[DFT-PBEsol] LaBiFe2O6 in R32, at 7.5 GPa: V/N = 10.8 A^3/atom
[DFT-PBEsol] ScTaSbP in #186: V/N = 19.3 A^3/atom
[DFT-PBEsol] indium gallium aluminum oxide (In2GaAlO6) in #187, biaxially strained by +1% in the (0001) plane: V/N = 11.4 A^3/atom
[SevenNet-l3i5 (machine-learned potential)] hexagonal molybdenum phosphide, biaxially strained by -2.4% in the (0001) plane: strain-induced change in total energy = 14.55 meV per atom, avg. in-plane stress (+ = tension) = -6.550 GPa
[DFT-PBEsol] potassium antimonide (KSb2) in #227, at the lattice parameters of KBi2: compression modulus = 22 GPa
[GW (G₀W₀@PBE)] ScSb3Se3Te3 in R3m (remark: doubtful: the step to a band edge, which was taken from another method's bands, may not hold here): calculated band gap = 0.49 eV
[PET-OMat-S (machine-learned potential)] Sb2SeTe2, free-standing 2D crystal, in-plane strain: +0.75%, biaxial (remark: without LO-TO splitting): top zone-centre optical mode = 170 cm^-1
[CHGNet 0.3.0 (machine-learned potential)] lanthanum scandium hafnium oxide (LaScHf2O7) in #5, under uniaxial strain of +0.8% in the [010] direction: strain-induced change in total energy = 0.153 meV per atom, σ (uniaxial, tension positive) = 0.400 GPa
[WC] CuGaS2 (copper gallium disulfide) in #38: energy relative to the I-42d ordering = 92.67 meV per atom
[DFT-HSE06] VPtS2Se2, sheet: magnetic moment = 0.17 μB/atom
[DFT-HSE06] spinel silicon nitride: calculated band gap = 4.67 eV; vs experiment: band gap = 5.05 eV (γ, spinel)
[DFT-PBEsol] platinum palladium silicide (PtPdSi) in #216, at the lattice parameters of PtCoSi: compression modulus = 354 GPa
[BLYP] SnS (tin(II) sulfide), free-standing 2D crystal, in-plane strain: +1.5%, biaxial: calculated direct band gap = 1.492 eV
[DFT-PBE] lanthanum silver lead antimonide (La2AgPbSb4) in #115: formation energy = -0.64 eV per atom
[DFT-PBEsol] Ru4GeSi3 in R3, -4.5% biaxial strain in the (0001) plane: strain-induced change in total energy = 81.52 meV per atom, avg. in-plane stress (+ = tension) = -22.39 GPa
[DFT-PBEsol] lanthanum cobalt titanium oxide (La2CoTiO6) in #123 (remark: doubtful): maximum spin magnetic moment on a single atom = 0.619 Bohr magnetons; vs experiment: La2CoTiO6 (P21/c): ordered moment = 2.88 μB (for Co, 1.5 K, neutron powder diffraction)
[DFT-PBE] PbSi5C6 in #156, biaxially strained by -3.6% in the (0001) plane: out-of-plane strain normal to (0001) = 0.982 %
[DFT-PBEsol] Mn3HgSeSTe2 in #156: maximum spin magnetic moment on a single atom = 4.317 Bohr magnetons
[DFT-r2SCAN] CuAu-ordered GaAlN2: V/N = 11.1 A^3/atom
[PW91] PbSi5C5Sn in #8 (remark: doubtful: it includes the strain energy of another functional's geometry): formation energy = 0.37 eV per atom
[PBE+rVV10L] intermetallic YScFe4 in #216, biaxially strained by -1.5% in the (001) plane: density of states within about 0.2 eV of the Fermi energy = 0.805 states/eV per atom, spin polarisation in the vicinity of the Fermi level = 10.17 %, maximum spin magnetic moment on a single atom = 1.604 Bohr magnetons
[rSCAN] Cd4SSe2Te in #25, under uniaxial strain of +2% in the [010] direction: calculated direct band gap = 0.904 eV
[PBE+D3(BJ)] CdSnS2 in R3m, -1.5% uniaxial strain along [1-100]: softest optical mode frequency at q = 0 (negative if unstable) = 36.63 cm^-1
[revPBE] Sr2PdZnSi6 in Cm, at 20 GPa: V/N = 16.3 A^3/atom